First-principles data

At the DFT-PBEsol level, hexagonal USi2 shows a lattice parameter a of 3.999 Å, a lattice parameter c of 3.756 Å, a crystal density of 9.393 g/cm^3, a mean NN distance of 2.531 Å and a shortest nearest-neighbor distance of 2.309 Å. Experiment gives it a = 4.028, c = 3.852 Å (X-ray diffraction) and a density of 9.25 g/cm³ (β, hexagonal, X-ray density). At the DFT-r2SCAN level, AgBS2 (C2/c, No. 15) shows a lattice parameter a of 7.570 Å, a unit cell dimension b of 9.081 Å, a lattice parameter c of 5.206 Å, a crystal density of 3.836 g/cm^3, a mean NN distance of 2.048 Å and a lattice parameter β (conventional cell) of 117.8 °.